First-principles data

BeCd2O3 in Imm2, No. 44 was studied in PBEsol, where its volume equals 12.2 Å³/atom.
titanium monosilicide (TiSi) in P63/mmc, No. 194 was studied in PBEsol+DMFT, where its largest lasting moment of a d shell in the paramagnet equals 0.125 μB, its largest instantaneous moment of a d shell equals 1.645 μB and its mass enhancement of the quasiparticles equals 1.153.
ordered K1.5Na0.5Mo0.5W0.5O4 in P3m1, No. 156 ([11-20] axis strained uniaxially by +1%) was studied in r2SCAN+D3(BJ)-ATM, where its energy relative to the unstrained cell equals 0.239 meV/atom and its uniaxial stress, positive in tension equals 0.464 GPa.
Sr4N2HI in R-3m was studied in optB88-vdW, where its energy of formation equals -1.15 eV/atom.
ordered Ca3In0.5Ga0.5O in Fm-3m, No. 225 (P = 1 GPa) was studied in WC, where its density of states within about 0.2 eV of the Fermi level equals 0.739 states/eV per atom.
Li2NaO6Ta3 in Cm, No. 8 was studied in r2SCAN, where its lowest optical phonon at the zone centre (negative if imaginary) equals 166.6 cm⁻¹.
delafossite AgAlO2 in R-3m (+1.5% biaxial strain in the (10-10) plane) was studied in PBEsol, where its volume equals 11.2 Å³/atom. Measurements on unstrained AgAlO2 (P63/mmc) find a volume of 11.09 Å³/atom (diffraction).
GeZn3 in Pm-3m, No. 221 was studied in r2SCAN, where its volume equals 15.6 Å³/atom.
Within PBEsol, Ca2LiOP in P4/mmm, No. 123 is found to have a mean electron mass of 0.18 m_e.
Within HSE06, CuFeN in P4/nmm, No. 129 (P = 12 GPa) is found to have a lowest optical phonon at the zone centre (negative if imaginary) of 88.75 cm⁻¹.
Within OFR2, HfW3 in P4/mmm, No. 123 is found to have a volume of 16.6 Å³/atom.
Na2In2TeSe3 in C2 was studied in PBEsol, where its energy of formation equals -0.71 eV/atom.
MnFeNi10 in C2/m was studied in HSE06, where its energy of formation equals -0.20 eV/atom.
Within PET-OMAD-S (machine-learned potential), Cu3Sc3Se8Si in P-4, No. 81 (-3.6% biaxial strain parallel to (001), zero out-of-plane strain) is found to have a lowest optical phonon at the zone centre (negative if imaginary) of -33.40 cm⁻¹.
Within HSE06+D3(BJ), MgZnPb2Br8 in C2/m is found to have a bulk modulus of 21 GPa.
CaSr2Sb2 in P-3m1 was studied in vdW-DF3-opt1, where its energy of formation equals -1.05 eV/atom.
Within GFN1-xTB (tight binding), CGe6Si in P3m1, No. 156 (+0.75% (0001) biaxial strain) is found to have a lowest optical phonon at the zone centre (negative if imaginary) of 42.94 cm⁻¹.
Rb2InScS4 in P-3m1 was studied in r2SCAN (remark: without LO-TO splitting), where its top optical phonon equals 348 cm-1.
Within HSE12, Mn6NbTa2V3 in Cmmm, No. 65 (+3% (010) biaxial strain) is found to have a calculated band gap of 0.00 eV.
ordered Zr2PSe1.5S0.5 in Pm, No. 6 was studied in rVV10, where its volume equals 22.5 Å³/atom.
GaTi2Zn in P4/mmm, No. 123 was studied in HSE06, where its volume equals 15.4 Å³/atom.
Within evGW@r2SCAN, BrClF2PdRb2 in Amm2, No. 38 is found to have a calculated band gap of 5.68 eV.
S2Se3TeTi3 in P1, No. 1 was studied in rVV10 (remark: without LO-TO splitting), where its top optical phonon equals 321 cm-1.
Ca2CdZnSe2S2 in C2 was studied in DSH, where its calculated band gap equals 3.54 eV.